cubic TaPt<sub>3</sub> intermetallic (Pm-3m, no. 221) | PBEsol | lowest ω<sub>opt</sub>(Γ) (< 0 if imaginary) 104.1 1/cm
rhombohedral VWCN (R3m, no. 160) | r2SCAN+rVV10 | theoretical energy gap 0.00 eV
rhombohedral scandium sodium fluoride (ScNaF<sub>4</sub>) (R-3m, no. 166) | GLLB-SC (remark: doubtful) | electron effective mass m* 6.78 m_e
CsNaGe2Br6 (Pm) | PBE0@PBE | theoretical energy gap 4.60 eV
CrTiCN (Cm), +2.4% biaxial strain in the (001) plane | SCAN | magnetic moment 0.00 Bohr magnetons per atom
FeCl3, sheet | PBE | magnetic moment 0.00 Bohr magnetons per atom
trigonal In<sub>3</sub>GaSe<sub>2</sub>S<sub>2</sub> (P3m1, no. 156), under 1.5 GPa | PET-MAD-S 1.6+D3(BJ) (machine-learned potential) (remark: without LO-TO splitting) | highest-frequency Γ mode without LO–TO splitting 304 1/cm
orthorhombic barium calcium titanium oxide (Ba<sub>2</sub>CaTi<sub>3</sub>O<sub>9</sub>) (Cmmm, no. 65), shear strain of +3.6% between the [001] and [100] directions | AM05 | theoretical lowest direct bandgap 1.766 eV
trigonal Mn<sub>2</sub>PBr (P3m1, no. 156) | optB88-vdW | theoretical energy gap 0.00 eV
B1 AlN, biaxially strained by +1% in the (111) plane | MACE-MPA-0 (machine-learned potential) | strain energy 3.403 meV atom⁻¹ | mean in-plane normal stress in the tension-positive convention 6.401 GPa
PbCdSe2 (R-3m) | SevenNet-0 (machine-learned potential) | elastic constant C<sub>44</sub> 24.79 GPa | Poisson's ratio (Voigt–Reuss–Hill average) 0.334 | aggregate compressional wave velocity V<sub>P</sub> 3.294 km s⁻¹ | v<sub>t</sub> (polycrystal) 1.645 km s⁻¹ | elastic-constant Debye temperature T<sub>D</sub> 183.8 K
B2 CoAl (Pm-3m), -1% biaxial strain in the (001) plane | PET-OMat-S (machine-learned potential) | strain energy 1.797 meV atom⁻¹ | mean in-plane normal stress in the tension-positive convention -2.449 GPa
InGaAl₂O₆ (Cm, monoclinic), (010) biaxial strain, ε = +0.75% | PBE+D3(BJ) | theoretical lowest direct bandgap 2.818 eV
monoclinic GeO<sub>2</sub> (Cc, no. 9), biaxially strained by -0.75% in the (001) plane | PBE | longest Ge–neighbour distance in the first coordination sphere 1.774 Å | perpendicular strain ε<sub>⊥</sub> along the (001) normal 0.360 %
orthorhombic silver cadmium gallium sulfide (AgCd<sub>2</sub>GaS<sub>4</sub>) (Pmn2<sub>1</sub>, no. 31) | SCAN (remark: doubtful: the cell isn't fully relaxed) | volume 23.3 Å³/atom [experiment: volume 23.30 Å³/atom (293 K, diffraction)]
tetragonal calcium strontium hafnium oxide (CaSrHf<sub>2</sub>O<sub>6</sub>) (P4/mmm, no. 123), under 3 GPa | PET-OMat-S (machine-learned potential) | elastic constant C<sub>44</sub> 65.52 GPa
monoclinic SnGe<sub>3</sub>Si<sub>2</sub>Sb<sub>8</sub> (Pm, no. 6) | LDA | density of states within about 0.4 eV of the Fermi energy 0.300 states/eV per atom
tetragonal lithium copper lead nitride (LiCuPbN<sub>2</sub>) (P-4m2, no. 115), under 12 GPa | WC (remark: doubtful) | density of states within about 0.2 eV of the Fermi energy 0.117 states/eV per atom
Nb2ZrO6 (Immm), -2.25% biaxial strain in the (001) plane | PBE | unit-cell parameter a 3.488 Å | b 4.899 Å | unit cell dimension c 10.90 Å | ρ<sub>calc</sub> 6.652 g/cm³ | mean nearest-neighbor separation 2.140 Å | d<sub>min</sub>(O–first shell) 2.131 Å
LaCrGe3 (P63/mmc), no spin | r2SCAN (remark: doubtful: it includes the strain energy of another functional's geometry) | energy referenced to the state obtained from a ferromagnetic (FM) initial guess 543.1 meV per Cr atom
Sb2Se3, sheet, +1% biaxial strain in its plane | MS2 | theoretical energy gap 0.84 eV
hexagonal lanthanum iridium germanide (LaIr<sub>3</sub>Ge<sub>2</sub>) (P6/mmm, no. 191) | r2SCAN+rVV10 | volume 17.5 Å³/atom
Mn6GaBi (P-6m2) | PET-OMat-S (machine-learned potential) | volume 13.7 Å³/atom
rhombohedral Li<sub>2</sub>GeMoO<sub>6</sub> (R-3, no. 148) | LAK (remark: doubtful: it includes the strain energy of another functional's geometry) | ΔE<sub>f</sub> -2.15 eV/atom